DFT results

* Be3CdSeTe3 (Amm2, No. 38): evGW0@r2SCAN calculated energy band gap 3.08 eV
* HgZn3STe3 (R3m), on the lattice of HgCd3STe3: HISS calculated energy band gap 0.67 eV
* ordered BaAs2.25P0.75 (P1, No. 1): HSE06 calculated energy band gap 1.67 eV
* Al4Ga2N3P3 (Cm): r2SCAN+D3(BJ) calculated energy band gap 0.00 eV
* KLiSe2Zn (I-4m2, No. 119): r2SCAN0 calculated energy band gap 3.87 eV
* Mn3Sn (Fm-3m, No. 225): HSE06 (remark: not the ground state) calculated energy band gap 0.00 eV; vs expt.: Mn3Sn (P63/mmc): band gap 0 eV (a metal, no gap)
* PtS4Se2Sn2 (C2/m, No. 12), +1% equibiaxial strain in (100), other strain components zero: evGW@r2SCAN calculated energy band gap 1.52 eV
* Bi2O6SrZr (R3, No. 146), under 6 GPa: HSE12s calculated energy band gap 4.23 eV
* ordered Sn0.75Ge0.25S (Pm, No. 6): r2SCAN+rVV10 calculated energy band gap 0.94 eV; vs expt.: Sn0.75Ge0.25S (Pnma): band gap 1.27 eV (nanostructure, diffuse reflectance)
* Au2H2SSe (Cm, No. 8): DSH calculated energy band gap 3.12 eV
* F6Li2Ti (P-31m, No. 162): mBEEF calculated energy band gap 5.24 eV
* BrI2Na3 (I4/mmm, No. 139): evGW0@PBEsol calculated energy band gap 5.87 eV
* BaMnO6W (P312, No. 149), +2% [11-20] uniaxial strain: LAK calculated energy band gap 2.40 eV
* Au4Ba2CdMgZn4 (C2/m, No. 12), using the Ba2MgInAu4Zn4 cell parameters: PBEsol calculated energy band gap 0.00 eV
* Ag3AlGa2O6 (C2/m, No. 12): OFR2 calculated energy band gap 0.39 eV
* CoIO6Sr (P312, No. 149): DD-RSH-CAM calculated energy band gap 6.77 eV
* MoMnIrNi (Pmmm): r2SCAN-L (remark: doubtful) calculated energy band gap 0.00 eV
* HfPtSe6Sn (Cm, No. 8): GW (G0W0@HSE06) calculated energy band gap 1.62 eV
* Ti2AgAl3 (R-3m): PBEsol calculated energy band gap 0.00 eV
* Pt2S2SeTeTl4 (Cm, No. 8), using the Cs4Pt2S2TeSe cell parameters: HSE06 (remark: doubtful) calculated energy band gap 0.66 eV
* 3R-CCl2Lu2, under 4.5 GPa: HSE06+D3(BJ) calculated energy band gap 1.58 eV
* ordered Mg0.75Zn0.25O (Pmmm, No. 47), under 4 GPa: HSE06 calculated energy band gap 4.97 eV
* S3Sc4 (R-3m, No. 166): HSE06 calculated energy band gap 0.00 eV
* K2O6RuTa (Fm-3m, No. 225): HSE06 (remark: not the ground state; doubtful) calculated energy band gap 1.05 eV
* Mg3O5Sr2 (Immm, No. 71), +1.6% [001] uniaxial strain: LDA (VWN) calculated energy band gap 1.82 eV
* Ni5Zr (Cmmm, No. 65): OFR2 calculated energy band gap 0.00 eV; vs expt.: Ni5Zr (AuBe5 type, F-43m): band gap 0 eV (a metal, no gap)
* ordered Mg0.2Cd0.8S (I-4, No. 82): evGW0@PBEsol calculated energy band gap 2.51 eV
* SrMoSe4 (I41/a): DD-r2SCANH calculated energy band gap 1.11 eV
* Hg2MgTe4Zn (P3m1, No. 156): LDA (remark: doubtful: the gap is so narrow that the bands may be crossed or inverted) calculated energy band gap 0.08 eV
* AlAsGa3Sb3 (Cm, No. 8): HSE06 calculated energy band gap 0.78 eV
* O4PbSr2 (P2_1/m, No. 11), using the Sr2GeO4 cell parameters: revPBE0 calculated energy band gap 4.25 eV; vs expt.: O4PbSr2 (Pbam): optical gap 1.75 eV (roughly, at room temperature, by diffuse reflectance, on a powder)
* Ba2SbBr (P4/mmm): HSE06 (remark: doubtful) calculated energy band gap 0.30 eV